First-principles data

| crystal | symmetry | theory | remark | V/N [A^3/atom] | measured |
|---|---|---|---|---|---|
| CoMg₄ intermetallic | Pm-3m | PET-OMat-S (machine-learned potential) | - | 22.4 | - |
| ordered Mg₂RhSn₀.₅Ge₀.₅ | P-6m2 | PET-OMat-S (machine-learned potential) | - | 18.6 | - |
| AgAuBiInSn | P3m1 | r2SCAN | - | 28.6 | - |
| ZrPdNiSn intermetallic | F-43m | PBEsol | - | 16.4 | - |
| Br₆NaRbTe | P312 | PBEsol | - | 38.2 | - |
| Ti₂Ga₃ intermetallic | P4/m | PBEsol | - | 15.2 | volume = 15.84 Å³/atom (diffraction) |
| Sr₂Pt₂Sn intermetallic | C2/c | SevenNet-l3i5 (machine-learned potential) | - | 25.7 | - |
| ordered Zr₀.₅Ti₀.₅NbMn₄ | P3m1 | HSE06 | doubtful: the cell isn't fully relaxed | 12.8 | - |
| ordered Ba₀.₈₇₅Sr₀.₁₂₅S | P-6m2 | r2SCAN | - | 32.0 | - |
| CaPd2Sb | Pnma | PET-OMat-S (machine-learned potential) | - | 21.5 | - |
| rhodium silver silicide Rh₂AgSi | P4/mmm | r2SCAN | - | 14.1 | - |
| Ag₃ZnAl₆ intermetallic | P-3m1 | PET-OMAD-S (machine-learned potential) | - | 16.0 | - |
| tin platinum sulfide Sn₂PtS₆ | C2/m | SevenNet-0+D3(BJ) (machine-learned potential) | - | 20.7 | - |
| AsRhTe | P2₁3 | SCAN0 | - | 19.1 | - |
| manganese cadmium aluminum oxide MnCdAl₄O₈ | F-43m | TM | - | 10.2 | - |
| Sr6Te2SeI6 | C2/m | HSE06+D3 | - | 41.8 | - |
| Sr₄CaCdAl₁₄ intermetallic | I-42m | PBEsol | - | 23.1 | - |
| La₄RuAu₃ intermetallic | Pmm2 | r2SCAN | - | 26.7 | - |
| Fe₃Pt₂Pd intermetallic | P2/m | PET-OMat-S (machine-learned potential) | - | 13.0 | - |
| SrS3 | Aea2 | HSE06 | - | 25.4 | - |
| cesium bismuth fluoride CsBi₂F₇ | Cmmm | HSE06 | - | 19.9 | - |
| CoPd7Pt | Imm2 | EAM (force field) | - | 14.3 | - |
| chalcopyrite AgAlS2 | I-42d | PBEsol | - | 20.7 | volume = 20.80 Å³/atom (diffraction) |
| Mg2LaCd3 | Amm2 | r2SCAN | - | 24.7 | - |